First-principles data

1. RuAsP (P2/m): r2SCAN meta-GGA theoretical energy band gap 0.31 eV; vs measured: RuAsP (phase not stated): optical gap = 0.8 eV (298 K, approximate, sintered powder, diffuse reflectance)
2. K3AlF6 (Fm-3m): HSE06 hybrid DFT theoretical energy band gap 8.84 eV
3. InAlSb$_{2}$ (P$\bar{4}$m2): G0W0 with spin-orbit coupling theoretical energy band gap 1.17 eV
4. CdAs$_{2}$ (cadmium diarsenide) (I4$_{1}$22): HSE06 hybrid DFT theoretical energy band gap 0.92 eV; vs measured: band gap = 1.0 eV (approximate value, crystalline)
5. Ag$_{2}$ZrTeO$_{6}$ (R$\bar{3}$): HSE06 hybrid DFT theoretical energy band gap 3.45 eV
6. Sr$_{2}$ZnTeO$_{6}$ (P2$_{1}$/c): HSE06 hybrid DFT theoretical energy band gap 3.54 eV; vs measured: Sr2ZnTeO6 (C2/m): band gap = 4.14 eV (powder, 298 K, diffuse reflectance)
7. Ba$_{3}$Mn$_{2}$O$_{8}$ (barium manganate(V)) (R$\bar{3}$m): HSE06 hybrid DFT theoretical energy band gap 3.70 eV
8. AgVI3 (R-3): HSE06 hybrid DFT theoretical energy band gap 3.37 eV